Relaxed structures from a DFT study of Be on B's site in BN (F-43m)

They can include metastable forms and reference structures, such as a clean host or a free molecule. Learned potentials proposed many of the starting structures, and made any amorphous part.

A periodic cell (B63BeN64, charge +1), relaxed in DD-RSH-CAM with forces of up to 0.11 eV/Å left:
128
Lattice="-7.2194 0 7.2194 0 7.2194 7.2194 -7.2194 7.2194 0" pbc="T T T"
B -3.604 3.604 0.004
B -5.401 5.4 0.014
Be -0.072 0.073 0.05
B -1.804 3.608 1.803
B -3.607 5.413 1.806
N -2.706 2.705 2.707
N -4.512 4.511 2.707
N -6.317 6.316 2.711
N -8.12 8.119 2.707
B -3.607 0.012 3.607
B -5.416 1.808 3.607
B -1.804 1.805 3.606
B -3.61 3.61 3.607
B -0.009 3.605 3.605
B -5.415 5.414 3.608
B -1.808 5.415 3.607
B -7.218 7.217 3.606
B -5.414 9.023 3.61
N -4.512 2.707 4.512
N -6.317 4.511 4.514
N -2.707 4.511 4.513
N -8.123 6.316 4.513
N -4.512 6.317 4.514
N -9.925 8.122 4.513
N -6.316 8.121 4.513
N -8.122 9.925 4.514
B -5.409 0.028 5.407
B -3.608 1.809 5.412
B -5.415 3.61 5.412
B -1.809 3.607 5.412
B -10.825 5.413 5.416
B -7.219 5.414 5.413
B -3.611 5.414 5.411
B -0.025 5.405 5.406
B -9.022 7.218 5.414
B -5.414 7.217 5.414
B -7.219 9.021 5.414
B -3.611 9.025 5.413
B -5.414 10.824 5.416
N -6.317 2.71 6.32
N -8.122 4.512 6.318
N -4.512 4.511 6.319
N -9.927 6.316 6.318
N -6.317 6.316 6.318
N -2.709 6.316 6.32
N -11.73 8.124 6.317
N -8.123 8.122 6.319
N -4.512 8.121 6.318
N -9.927 9.926 6.317
N -6.317 9.925 6.318
N -8.125 11.728 6.317
B -5.413 1.812 7.223
B -7.219 3.609 7.217
B -3.612 3.608 7.214
B -9.022 5.414 7.219
B -5.415 5.414 7.218
B -1.814 5.41 7.223
B -10.828 7.219 7.219
B -7.219 7.218 7.219
B -3.61 7.217 7.217
B -9.026 9.024 7.219
B -5.415 9.02 7.219
B -7.22 10.826 7.218
N -8.119 2.706 8.122
N -9.924 4.512 8.124
N -6.316 4.512 8.124
N -11.729 6.315 8.123
N -8.123 6.318 8.124
N -4.513 6.315 8.124
N -9.928 8.123 8.124
N -6.319 8.122 8.124
N -2.707 8.118 8.121
N -11.724 9.935 8.128
N -8.123 9.927 8.124
N -4.513 9.923 8.123
N -9.938 11.722 8.127
N -6.316 11.727 8.123
N -13.474 8.161 8.166
N -8.163 13.469 8.166
B -5.415 3.612 9.023
B -7.219 5.415 9.022
B -3.613 5.414 9.022
B -12.631 7.228 9.026
B -9.025 7.219 9.025
B -5.416 7.218 9.021
B -1.807 7.214 9.021
B -14.432 9.026 9.021
B -10.829 9.026 9.024
B -7.22 9.024 9.025
B -3.608 9.023 9.022
B -9.027 10.828 9.024
B -5.414 10.825 9.025
B -7.23 12.627 9.028
N -8.122 4.513 9.928
N -9.926 6.316 9.928
N -6.317 6.317 9.929
N -11.723 8.124 9.938
N -8.124 8.123 9.93
N -4.514 8.121 9.927
N -13.533 9.934 9.936
N -9.927 9.927 9.93
N -6.317 9.925 9.928
N -11.733 11.732 9.932
N -8.123 11.721 9.939
N -9.936 13.532 9.937
B -5.418 5.415 10.825
B -10.83 7.22 10.826
B -7.221 7.219 10.827
B -9.027 9.026 10.828
B -10.83 10.828 10.828
B -7.221 10.828 10.828
B -9.024 12.632 10.829
N -8.123 6.317 11.733
N -9.937 8.122 11.725
N -6.319 8.123 11.733
N -11.732 9.928 11.735
N -8.123 9.937 11.725
N -13.533 11.723 11.727
N -9.929 11.732 11.734
N -11.727 13.53 11.729
B -9.035 7.234 12.627
B -7.236 9.034 12.627
B -9.026 10.83 12.632
N -13.439 13.435 13.446
N -8.166 8.165 13.482
N -9.935 9.935 13.539
N -11.722 11.72 13.537
B -9.029 9.029 14.42
